| crystal | space group | case | observed | method | calculated VBM–CBM gap [eV] |
|---|---|---|---|---|---|
| diamond-structure elemental silicon | - | at 10 GPa | Si (diamond, Fd-3m) at ambient pressure: band gap = 1.11 eV (298 K) | LAK | 1.0 |
| HfSn3O8 | P2/m | on the lattice of HfTi3O8 | - | PBEsol | 2.9 |
| Cd3SSeTe | P3m1, trigonal | same cell size and shape as Hg3SSeTe | - | PBE | 0.0 |
| NaBiHf2O6 | P4/mmm | - | - | GW (G₀W₀@PBE) | 2.9 |
| GeSi2 | P3m1, trigonal | +1% [0001] uniaxial strain | - | HSE06@PBE | 1.1 |
| ordered W0.5Mo0.5O3 | P4cc, tetragonal | biaxial ε∥ = -1.5%, (100) plane | - | PBE0@PBE | 3.1 |
| GaAlAs2 | Pmn21 | - | - | HSE03 | 1.6 |
| neodymium oxide bromide | Cmme, orthorhombic | uniaxial [100] strain of +1.5%, laterally clamped | - | PBE0 | 5.3 |
| CSi2O6 | C222, orthorhombic | - | - | HSE06@PBE | 7.9 |
| Hf4Zr2CS5 | Cm | - | - | AM05 | 0.0 |
| Al6TaTi | P4/mmm, tetragonal | - | - | r2SCAN | 0.0 |
| HfMnLa2O6 | P4/mmm, tetragonal | - | - | LAK | 0.0 |
| Sc2Se2Te | - | sheet | - | HSE06 | 1.2 |
| Ni3PtSi4 | Pm, monoclinic | sheared by +1.12% between the [100] and [010] axes | - | LDA | 0.0 |
| ordered Mg0.25Zn0.75O | Cm, monoclinic | - | Mg0.25Zn0.75O (alloy, wurtzite, P63mc): band gap = 3.8 eV (film, 300 K, optical absorption) | revPBE | 1.4 |
| tin(IV) oxide | P3121, trigonal | - | SnO2 (rutile, P42/mnm): band gap = 3.6 eV (single crystal) | GW (G₀W₀@PBE) | 3.2 |
| zincblende aluminium arsenide | - | +1% (001) biaxial strain, out-of-plane dimension fixed | unstrained AlAs (F-43m): band gap = 2.23 eV (4 K) | HSE06@PBE | 2.1 |
| wurtzite AlN | P63mc | +3.6% biaxial strain in the (0001) plane, other dimensions held | unstrained AlN (wurtzite, P63mc): band gap = 6.02 eV (298 K) | r2SCAN | 4.1 |
| FeV3 | Fm-3m, cubic | same cell size and shape as V3Mo | - | PBEsol | 0.0 |
| WTaSe2S2 | - | free-standing 2D crystal | - | PBEsol | 0.0 |
| AuCuSn2 | P3m1 | -2.4% biaxial strain in the (0001) plane | - | r2SCAN | 0.0 |
| Ge4SSe2Te | Pm | - | - | PBE0@PBE | 1.7 |
| Zn2HgBeTe4 | C2, monoclinic | - | - | HSE06@PBE | 1.8 |
| ordered AlP0.5As0.5 | P-4m2, tetragonal | - | - | HSE06 | 1.9 |